Compound & Space group & Case & Functional & Remark & Result & lab value \\
\hline
orthorhombic Mo2Co3Ni3 & No. 47 & - & r²SCAN & - & density of states at the Fermi level 1.135 states/eV per atom & - \\
tetragonal WSeO6 & No. 123 & at 3 GPa & GGA-PBEsol & - & density of states at the Fermi level 0.241 states/eV per atom & - \\
NbGe2 & Fddd & - & GGA-PBE & - & density of states at the Fermi level 0.433 states/eV per atom & - \\
orthorhombic Fe2Co3Ni3 & No. 47 & - & PW91 & - & density of states at the Fermi level 0.816 states/eV per atom; spin polarisation near the Fermi level -64.64 %; largest spin moment on one atom 2.697 μB & - \\
orthorhombic BC2O & No. 17 & - & PW91 & - & density of states at the Fermi level 0.322 states/eV per atom & - \\
Rh & Fm-3m & - & LDA & - & density of states at the Fermi level 1.225 states/eV per atom; mean Fermi velocity 6.435 10⁵ m/s; shear modulus (Hill average) 182.3 GPa; Young's modulus (Hill average) 458.0 GPa; elastic constant C11 496.8 GPa; elastic constant C12 221.5 GPa & shear modulus = 149 GPa, Young's modulus = 379 GPa (293 K, low reliability), C11 = 413 GPa (fcc, 300 K), C12 = 193.5 GPa (single crystal, 300 K) \\
rhombohedral LuNbC2 & No. 166 & - & GGA-PBE & - & density of states at the Fermi level 0.166 states/eV per atom; mean Fermi velocity 5.197 10⁵ m/s & - \\
TiPO3 & - & sheet & WC & - & density of states at the Fermi level 0.287 states/eV per atom; spin polarisation near the Fermi level -73.69 %; largest spin moment on one atom 0.820 μB & - \\
trigonal VTaTiC3 & No. 156 & - & GGA-PBEsol & - & density of states at the Fermi level 0.331 states/eV per atom & - \\
hexagonal ordered In0.5Al0.5Sn2C & No. 187 & - & GGA-PBEsol & - & density of states at the Fermi level 0.322 states/eV per atom & - \\
hexagonal PtSn & - & - & r²SCAN & - & density of states at the Fermi level 0.345 states/eV per atom; mean Fermi velocity 10.44 10⁵ m/s & - \\
TiCl3 & P-31m & - & vdW-DF-C09 & - & density of states at the Fermi level 0.726 states/eV per atom; spin polarisation near the Fermi level 100 %; largest spin moment on one atom 0.908 μB & - \\
Hf3Zr2N5 & C2/m & -2.4% uniaxial strain along [001], other dimensions held & GGA-PBEsol & - & density of states at the Fermi level 0.295 states/eV per atom & - \\
monoclinic TaWCN & No. 8 & +3% uniaxial strain along [010] & GGA-PBEsol & - & density of states at the Fermi level 0.101 states/eV per atom; energy relative to the unstrained cell 16.40 meV/atom; uniaxial stress, positive in tension 16.20 GPa & - \\
hexagonal WReS2Se2 & No. 187 & at 4 GPa & PBE+D3(BJ) & doubtful & density of states at the Fermi level 0.388 states/eV per atom & - \\
hexagonal IrPd3 & No. 187 & at 4 GPa & LDA & - & density of states at the Fermi level 1.738 states/eV per atom & - \\